DFT results

CsLi2(OH)3 [P21/m] / HSE06 / calculated E_g (direct): 5.92 eV / density ρ: 3.11 g/cc / formation energy with respect to competing phases: -14 meV atom⁻¹
wurtzite MgSe [P6₃mc, hexagonal] / r²SCAN / density ρ: 3.26 g/cc / formation energy with respect to competing phases: -728 meV atom⁻¹ / crystal binding energy relative to isolated atoms: 3.59 eV per atom [expt.: MgSe (phase not stated): cohesive energy 662 kJ/mol (heats of formation); MgSe (rock salt, Fm-3m): density 4.2 g/cm³]
MgSiAsP [I212121] / r²SCAN / r2SCAN high-frequency relative permittivity: 8.19
triclinic Fe₁₃Ge₂ [P-1, triclinic], (-211)-oriented surface / PBEsol / work function: 4.91 eV
tetragonal Ni₂YSi₂ [I4/mmm, tetragonal] / r²SCAN / modulus of rigidity (G): 79 GPa / modulus of elasticity: 200 GPa
hexagonal RhOs₃ [P-6m2, hexagonal] / r²SCAN / formation energy from the elements: 0.01 eV per atom
cubic ZnLiSb, (110)-oriented surface / r²SCAN / surface energy per unit area: 0.42 J m⁻²
InTeS [P21/c] / HSE06 / calculated E_g (direct): 1.04 eV
tetragonal Fe₅ZrSi₃ [P4/mmm, tetragonal] / PBEsol+DMFT at 600 K with a fixed double counting, paramagnetic / paramagnetic DMFT band gap: 0.0 eV / maximum DMFT instantaneous local moment √⟨m_z²⟩: 2.33 Bohr magnetons / largest persistent on-site moment along one axis in the paramagnetic DMFT solution: 1.84 Bohr magnetons
BaYTl2 [P4/mmm] / r²SCAN / density ρ: 8.14 g/cc / formation energy with respect to competing phases: 18 meV atom⁻¹ / DOS at E_F: 0.63 per eV per atom
rhombohedral Y₂CaO [R-3m, rhombohedral] / r²SCAN / highest magnetic moment on any atom: 0.13 Bohr magnetons / magnetic polarization J: 0.00 T / magnitude of the spin polarization at the Fermi level: 0.00 % / energy of the lowest non-ferromagnetic order relative to the ferromagnetic state: -62 meV per magnetic atom
tetragonal AgCs₃F₆ [I4/mmm, tetragonal] / r²SCAN / calculated E_g: 0.60 eV
cubic ZrSr₆O₈ [Fm-3m, cubic] / the RPA on formation and cohesion (on r2SCAN's orbitals) (remark: from hcp Zr) / RPA formation energy: -3.20 eV per atom
triclinic Fe₁₁O₁₂ [P-1, triclinic] / HSE06 / V/N: 10.2 A^3/atom
rhombohedral ordered Sn₀.₂₅Ge₀.₇₅Te [R3m, rhombohedral] / r2SCAN+rVV10 / modulus of rigidity (G): 24.1 GPa / modulus of elasticity: 59 GPa [expt.: Sn0.25Ge0.75Te (alloy, R3m): shear modulus 16.5 GPa (resonant ultrasound spectroscopy at room temperature), Young's modulus 42.9 GPa (resonant ultrasound spectroscopy at room temperature)]
Ba2LuBiO6 [R-3] / r²SCAN / V/N: 15.5 A^3/atom